KY2InTe4 [R-3m]; r2SCAN+rVV10; effective hole mass mh* along the direction of largest mass 0.72 m_0; VB1–VB2 splitting at the VBM 1.01 eV; minimum energy separation to the next conduction band for states near the CBM 0.10 eV; smallest energy separation to the next band among states near the valence band maximum 0.92 eV; complexity factor Nv*K* for electrons 6.1
LaAuZnAsP [P3m1]; PBE; ΔEf -0.75 eV/atom
RbAuO2 [Cmcm]; r2SCANh; theoretical Eg (direct) 3.36 eV; crystal density 6.08 g/cm3; vs observed: density = 6.2 g/cm³ (KCuO2 type, X-ray diffraction)
sodium barium phosphide NaBaP [P63/mmc, #194]; r2SCAN+rVV10; volume per atom 28.1 Å3/atom; vs observed: NaBaP (P-62m): volume = 28.37 Å³/atom (diffraction)
calcium beryllium fluoride CaBeF4 [I41/amd, #141]; r2SCAN; total magnetic moment per atom 0.00 μB/atom
SbSeI [Pmn21, #31]; r2SCAN+rVV10; total magnetic moment per atom 0.00 μB/atom
Sc2TiPt3 [Immm]; r2SCAN; solar absorptivity of a planar surface 45 %; negative of the ratio of the real to the imaginary part of the permittivity at 633 nm 0.00; spectral reflectance at 633 nm 51 %; luminous transmittance in daylight (10 nm film) 24 %; variation of reflectance R with polarisation at 633 nm 10 points; median-to-maximum ratio of the plasma frequencies along the three principal axes 0.67
ruthenium osmium silicide Ru3OsSi4 [Im-3m, #229]; r2SCAN; crystal density 10.11 g/cm3; signed distance to the hull of all other phases (positive above) 16 meV/atom; cohesive energy of the solid 6.28 eV/atom; density of states at the Fermi level 0.12 per eV per atom
Ba8CdTe3O18 [P21/c]; r2SCAN; total magnetic moment per atom 0.00 μB/atom
AsP [R3m, #160]; r2SCAN; ΔEf 0.06 eV/atom
MgGe2As2S2 [P-3m1], gap: HSE06, wavelength: 589, thickness: 500; r2SCAN+rVV10 with independent particles and HSE06's gap, at long wavelengths; static refractive index in the independent-particle approximation 2.90; Δn(ω→0) in the IPA 0.152
Zr2NbCuZn2 intermetallic [P4/mmm, #123]; PBE; volume per atom 17.2 Å3/atom
francium cadmium phosphide Fr4CdP2 [Pnnm, #58]; HSE06; theoretical Eg (direct) 0.98 eV
USrON2 [P4/mmm, #123]; r2SCAN, of the electrons alone, at long wavelengths; refractive index n 2.968; birefringence Δn 0.765
Ti6Cd6TeO20 [P1, #1]; r2SCAN; volume per atom 11.9 Å3/atom
ZrSi2S6 [C2/m, #12]; vdW-DF-cx; theoretical VBM–CBM gap 0.00 eV